titanium molybdenum silicide (Ti3Mo3Si5) (space group Cm) | DFT-PBEsol | lattice constant a 6.228 Å | lattice constant b 9.933 Å | lattice constant c 6.162 Å | density 5.149 g/cm³ | mean distance to the nearest neighbour 2.390 Å | β of the conventional cell 104.6 °
WMoGeSi3 (space group Amm2), -1.5% uniaxial strain along [010] | DFT-PBE | lattice constant a 4.611 Å | lattice constant b 4.531 Å | lattice constant c 7.989 Å | density 8.690 g/cm³ | mean distance to the nearest neighbour 2.611 Å | shortest distance from Ge to its first shell of neighbours 2.627 Å
Pb5C3Ge2 (space group P3m1), at 3 GPa | rev-vdW-DF2 | lattice constant a 3.653 Å | lattice constant c 19.24 Å | density 9.089 g/cm³ | mean distance to the nearest neighbour 2.454 Å | shortest distance from Pb to its first shell of neighbours 2.258 Å | longest distance from Pb to its first shell of neighbours 2.979 Å
AlB3N4 (space group P-6m2) | PBE+D3(BJ) | lattice constant a 2.710 Å | density 2.248 g/cm³ | mean distance to the nearest neighbour 1.564 Å
Ti-Nb-Ru compound TiNbRu2 (space group Fm-3m), 5 GPa | DFT-PBEsol | lattice constant a 6.146 Å | density 9.809 g/cm³ | mean distance to the nearest neighbour 2.661 Å | shortest distance from Nb to its first shell of neighbours 2.661 Å | longest distance from Nb to its first shell of neighbours 2.661 Å | change in volume -1.937 %
tungsten nickel silicide (WNiSi4) (space group R-3m), 2.5 GPa | DFT-PBEsol | lattice constant a 3.689 Å | lattice constant c 21.53 Å | density 6.967 g/cm³ | mean distance to the nearest neighbour 2.324 Å
tantala (space group Cmmm), uniaxial strain ∥ [001]: +3% | DFT-PBE | lattice constant a 3.860 Å | lattice constant b 13.13 Å | lattice constant c 4.006 Å | density 7.229 g/cm³ | mean distance to the nearest neighbour 1.963 Å | shortest distance from Ta to its first shell of neighbours 1.911 Å [expt.: unstrained Ta2O5 (orthorhombic): density 8 g/cm³]
cobalt manganese sulfide (Co3Mn2S2) (space group R-3m), (0001) plane strained biaxially by -1.5% | DFT-PBEsol | lattice constant a 4.949 Å | lattice constant c 12.06 Å | density 6.832 g/cm³ | mean distance to the nearest neighbour 2.217 Å | shortest distance from Mn to its first shell of neighbours 2.453 Å | longest distance from Mn to its first shell of neighbours 2.474 Å
TiCu (space group R-3m) | DFT-PBEsol | lattice constant a 2.655 Å | lattice constant c 13.58 Å | density 6.694 g/cm³ | mean distance to the nearest neighbour 2.655 Å [expt.: TiCu (amorphous): density 6.25 g/cm³]
cubic perovskite yttrium orthoaluminate (space group Pm-3m) | DFT-PBE | lattice constant a 3.708 Å | density 5.337 g/cm³ | mean distance to the nearest neighbour 2.008 Å [expt.: YAlO3 (orthorhombic, Pnma): density 5.35 g/cm³ (single crystal, undoped)]
AlCu (space group P-1), -1% uniaxial strain along [001] | DFT (r2SCAN) | lattice constant a 4.064 Å | lattice constant b 6.326 Å | lattice constant c 6.269 Å | density 5.524 g/cm³ | mean distance to the nearest neighbour 2.439 Å | shortest distance from Al to its first shell of neighbours 2.376 Å [expt.: unstrained AlCu (η, C2/m): density 5.31 g/cm³]
barium zirconium titanium oxide (Ba2ZrTiO6) (space group P4/mmm) | DFT-PBE | lattice constant a 4.148 Å | lattice constant c 8.224 Å | density 5.983 g/cm³ | mean distance to the nearest neighbour 2.196 Å | shortest distance from O to its first shell of neighbours 1.959 Å | longest distance from O to its first shell of neighbours 2.153 Å
Al3As2Sb (space group I-4m2), (001) plane strained biaxially by +1% | DFT-PBE | lattice constant a 4.214 Å | lattice constant c 17.48 Å | density 3.773 g/cm³ | mean distance to the nearest neighbour 2.540 Å | shortest distance from Sb to its first shell of neighbours 2.652 Å | longest distance from Sb to its first shell of neighbours 2.652 Å
hafnium cobalt iridium silicide (HfCoIr2Si4) (space group Pm) | DFT-PBEsol | lattice constant a 5.490 Å | lattice constant b 3.672 Å | lattice constant c 5.756 Å | density 10.72 g/cm³ | mean distance to the nearest neighbour 2.354 Å | β of the conventional cell 101.4 °
Fe6Co5Ni (space group Pmmm), -0.8% uniaxial strain along [010] | DFT-PBE | lattice constant a 2.867 Å | lattice constant b 5.646 Å | lattice constant c 8.528 Å | density 8.282 g/cm³ | mean distance to the nearest neighbour 2.459 Å | shortest distance from Co to its first shell of neighbours 2.455 Å
CeMo2CSi2 (space group P4/mmm) | DFT-PBEsol | lattice constant a 4.183 Å | lattice constant c 5.297 Å | density 7.171 g/cm³ | mean distance to the nearest neighbour 2.266 Å | shortest distance from Mo to its first shell of neighbours 2.091 Å | longest distance from Mo to its first shell of neighbours 2.091 Å [expt.: a = 4.213, c = 5.376 Å (tetragonal CeCr2Si2C-type)]
InAlPSb (space group P3m1), -1% biaxial strain in the (11-20) plane | DFT-PBE | lattice constant a 4.231 Å | lattice constant c 7.067 Å | density 4.427 g/cm³ | mean distance to the nearest neighbour 2.565 Å | shortest distance from Al to its first shell of neighbours 2.511 Å | longest distance from Al to its first shell of neighbours 2.671 Å
sodium cobalt bismuth oxide (NaCoBiO4) (space group P4_322) | PBE+U | lattice constant a 6.457 Å | lattice constant c 9.057 Å
palladium nickel silicide (PdNiSi2) (space group Pmm2), uniaxial strain ∥ [001]: -0.75% | DFT-PBEsol | lattice constant a 3.172 Å | lattice constant b 3.305 Å | lattice constant c 14.50 Å | density 7.250 g/cm³ | mean distance to the nearest neighbour 2.331 Å | shortest distance from Pd to its first shell of neighbours 2.388 Å
Nd2AlGaO6 (space group R-3), -1.5% biaxial strain in the (0001) plane | DFT-PBEsol | lattice constant a 5.311 Å | lattice constant c 13.09 Å | density 7.495 g/cm³ | mean distance to the nearest neighbour 1.973 Å | shortest distance from O to its first shell of neighbours 1.874 Å | longest distance from O to its first shell of neighbours 1.945 Å
yttrium scandium indium nitride (YSc2In3N6) (space group Cm), (001) plane strained biaxially by -1.2% | DFT-PBE | lattice constant a 16.82 Å | lattice constant b 3.288 Å | lattice constant c 5.804 Å | density 6.636 g/cm³ | mean distance to the nearest neighbour 2.282 Å | shortest distance from In to its first shell of neighbours 2.279 Å
Y3Pd4 (space group R-3), at 1 GPa | DFT-PBE | lattice constant a 13.22 Å | lattice constant c 5.748 Å | density 7.933 g/cm³ | mean distance to the nearest neighbour 2.863 Å | shortest distance from Y to its first shell of neighbours 2.861 Å | longest distance from Y to its first shell of neighbours 3.472 Å
titanium niobium silicide (TiNbSi4) (space group F222), uniaxial strain ∥ [100]: +1.6% | DFT-PBEsol | lattice constant a 4.853 Å | lattice constant b 8.236 Å | lattice constant c 8.555 Å | density 4.917 g/cm³ | mean distance to the nearest neighbour 2.538 Å | shortest distance from Si to its first shell of neighbours 2.522 Å
NaSbSTe (space group Pmm2) | DFT-PBE | lattice constant a 4.295 Å | lattice constant b 5.739 Å | lattice constant c 13.29 Å | density 4.631 g/cm³ | mean distance to the nearest neighbour 2.822 Å | shortest distance from Na to its first shell of neighbours 2.783 Å